Computed values

Task: estimate the SevenNet-l3i5 (machine-learned potential) result for NbSiO4 (space group Cmmm).
Answer: cell volume per atom 10 Å3/atom

Q: What does PBEsol give for rock-salt ZrS (space group Fm-3m)?
A: The cell volume per atom is 17 Å3/atom.
In experiments on ZrS (P4/nmm), the volume is 19.88 Å³/atom (diffraction).

Task: estimate the LDA result for Nb2Ti3N5 (space group I4/mmm) (uniaxial [100] strain of +2%).
Answer: cell volume per atom 10 Å3/atom

Q: What does PET-OMat-S (machine-learned potential) give for alpha-quartz SiO2 (under biaxial strain of +3% in the (11-20) plane)?
A: The cell volume per atom is 14 Å3/atom.
In the lab, unstrained SiO2 (P3221) shows a volume of 13.03 Å³/atom (diffraction).

Q: What does PBE give for HgSiO3 (space group C2/m) (pressurized to 2 GPa)?
A: The cell volume per atom is 12 Å3/atom.

Task: estimate the r²SCAN+rVV10 result for Sn2GeC5 (space group P3m1).
Answer: cell volume per atom 13 Å3/atom

Task: estimate the r²SCAN+rVV10 result for orthorhombic GeS.
Answer: cell volume per atom 21 Å3/atom
Measurements on it find a volume of 20.48 Å³/atom (diffraction).

Q: What does LAK give for KTl2Bi (space group Fm-3m)?
A: The cell volume per atom is 37 Å3/atom.